Simulation summary

| Crystal | Symmetry | Case | Functional | Remark | Result | expt. |
|---|---|---|---|---|---|---|
| Ir₅Ru | Cmmm, No. 65 | - | hybrid DFT (HSE06) | - | energy of formation -0.03 eV per atom | - |
| MgCa₃O | Pm3̄m, No. 221 | - | DFT (r2SCAN) | - | bulk modulus 44 GPa | - |
| Zn₄CdMg₃Te₈ | P3m1, No. 156 | - | DFT (PBEsol) | - | energy of formation -0.54 eV per atom | - |
| CuZn₂ | P4/nmm, No. 129 | under biaxial strain of -3.6% in the (001) plane | hybrid DFT (HSE06) | - | density of states within about 0.2 eV of the Fermi level 0.176 states/eV per atom | - |
| palladium selenate | C2/c, No. 15 | [100] axis strained uniaxially by +3.6% | DD-RSH-CAM | - | computed smallest direct gap 5.633 eV | - |
| Cd₃MgSeTe₃ | Pmm2, No. 25 | [010] axis strained uniaxially by +2% | hybrid DFT (HSE06) | - | computed band gap 1.73 eV | - |
| CuFeP | P4/nmm, No. 129 | - | DFT (PBEsol) | - | energy of formation -0.40 eV per atom | - |
| MgCd2BeSe4 | Pm | on the lattice of MgCd2BeS4 | DFT (PBEsol) | - | computed smallest direct gap 1.611 eV | - |
| Au₄CaSr₃As₄ | C2/m, No. 12 | - | SevenNet-l3i5 (machine-learned potential) | - | elastic Debye temperature 190.3 K | - |
| Al₄As₃Bi | P4̄3m, No. 215 | constrained to the Ga₄As₃Bi lattice | hybrid DFT (HSE06) | - | computed smallest direct gap 0.989 eV | - |
| SrCu2Te2 | I4/mmm | -1.2% uniaxial strain along [100] | PET-MAD-S 1.6+D3(BJ) (machine-learned potential) | - | lowest optical phonon at the zone centre (negative if imaginary) 54.09 cm⁻¹ | - |
| Al₂GaInN₄ | P4̄2m, No. 111 | - | PBEsol on HSE06 bands+SOC | - | electron mobility at 300 K (mean over directions) 1045 cm²/(V s); electron mobility at 300 K (in the basal plane) 1078 cm²/(V s); electron mobility at 300 K (along c) 978.4 cm²/(V s); electron mobility at 300 K (in the strained plane, on average) 1078 cm²/(V s); electron mobility at 300 K (normal to the strained plane) 978.4 cm²/(V s); hole mobility at 300 K (mean over directions) 47.26 cm²/(V s) | - |
| GaRhV₆ | Pm3̄, No. 200 | - | DFT (PBEsol) | - | bulk modulus 211 GPa | - |
| copper metasilicate | Pmma, No. 51 | under biaxial strain of -0.5% in the (001) plane | r2SCAN+rVV10 | not the ground state | largest spin moment on one atom 0.695 μB | - |
| Ag3AsO4 | P-43n | - | DFT (r2SCAN) | - | volume 14.5 Å³ per atom | volume 14.31 Å³/atom (diffraction) |
| Pd₂InCa | P4/mmm, No. 123 | - | DFT (PBEsol) | - | volume 18.4 Å³ per atom | - |